Simulation summary

crystal & symmetry & system & functional & remark & result & experiment \\
\hline
AuGaSeTe & P3m1 & at 2 GPa & rVV10 & - & D(E) averaged from about 0.2 eV below to about 0.2 eV above EF 0.240 states/eV per atom; average band velocity magnitude at EF 2.930 10⁵ m/s & - \\
CsCl-type AuZn & - & - & vdW-DF-cx & - & D(E) averaged from about 0.2 eV below to about 0.2 eV above EF 0.228 states/eV per atom; average band velocity magnitude at EF 15.09 10⁵ m/s & - \\
Fe7W & Im-3m & - & LDA (VWN) & - & D(E) averaged from about 0.2 eV below to about 0.2 eV above EF 0.663 states/eV per atom; spin polarization P close to the Fermi level 2.59 %; largest single-site spin moment (m_max) 2.362 μB & - \\
Ca7La & P-6m2 & (0001) biaxial strain, ε∥ = -3%, ε⊥ = 0 & LDA+SOC & - & D(E) averaged from about 0.2 eV below to about 0.2 eV above EF 1.538 states/eV per atom & - \\
C7GeSn2 & Imm2 & - & r²SCAN & - & D(E) averaged from about 0.2 eV below to about 0.2 eV above EF 0.128 states/eV per atom & - \\
C2Ge2Si3Sn & Cm & uniaxial [001] strain of +1% & PBEsol & - & D(E) averaged from about 0.2 eV below to about 0.2 eV above EF 0.115 states/eV per atom; strain-induced change in total energy 0.851 meV atom⁻¹; σ (uniaxial, tension positive) 1.688 GPa & - \\
NbScSn4 & F222 & (010) biaxial strain, ε∥ = +3%, ε⊥ = 0 & PBE & - & D(E) averaged from about 0.2 eV below to about 0.2 eV above EF 0.523 states/eV per atom; strain-induced change in total energy 27.49 meV atom⁻¹; ⟨σ∥⟩ (tension positive) 6.105 GPa & - \\
S3SeTiV & P3m1 & constrained to the TiMoS3Se lattice & PBE+D3(BJ) & - & D(E) averaged from about 0.2 eV below to about 0.2 eV above EF 0.379 states/eV per atom; spin polarization P close to the Fermi level -36.70 %; largest single-site spin moment (m_max) 0.776 μB & - \\
Pb2Ge3Si3 & Cm & - & PW91 & doubtful & D(E) averaged from about 0.2 eV below to about 0.2 eV above EF 0.090 states/eV per atom & - \\
gamma-TiAl & P4/mmm & -2.4% biaxial strain in the (100) plane & LDA & - & D(E) averaged from about 0.2 eV below to about 0.2 eV above EF 0.834 states/eV per atom; average band velocity magnitude at EF 3.952 10⁵ m/s; strain-induced change in total energy 11.96 meV atom⁻¹; ⟨σ∥⟩ (tension positive) -5.354 GPa & - \\
LiO8 & C2/m & +2% equibiaxial strain in (001) & PBE+D3(BJ) & - & D(E) averaged from about 0.2 eV below to about 0.2 eV above EF 0.409 states/eV per atom; strain-induced change in total energy 1.480 meV atom⁻¹; ⟨σ∥⟩ (tension positive) 1.535 GPa & - \\
FeNi & R-3m & - & PBEsol & - & D(E) averaged from about 0.2 eV below to about 0.2 eV above EF 0.981 states/eV per atom; average band velocity magnitude at EF 3.432 10⁵ m/s; spin polarization P close to the Fermi level -31.79 %; largest single-site spin moment (m_max) 2.253 μB & Fe0.5Ni0.5 (alloy, Fm-3m): ordered moment = 2.54 μB (single crystal, for Fe, 300 K, disordered, neutron scattering) \\
L10 CoPt & - & - & WC & - & D(E) averaged from about 0.2 eV below to about 0.2 eV above EF 1.089 states/eV per atom; average band velocity magnitude at EF 3.994 10⁵ m/s; spin polarization P close to the Fermi level -60.31 %; largest single-site spin moment (m_max) 1.851 μB & ordered moment = 1.7 μB (for Co, on a powder) \\
NaLaNi4Si2 & P-6m2 & - & PBEsol & - & D(E) averaged from about 0.2 eV below to about 0.2 eV above EF 0.691 states/eV per atom & - \\
Ta2TiMoC2 & P3m1 & - & PBEsol & - & D(E) averaged from about 0.2 eV below to about 0.2 eV above EF 0.577 states/eV per atom & - \\
PbSn & I-4m2 & - & PBEsol & - & D(E) averaged from about 0.2 eV below to about 0.2 eV above EF 0.586 states/eV per atom; average band velocity magnitude at EF 11.53 10⁵ m/s & - \\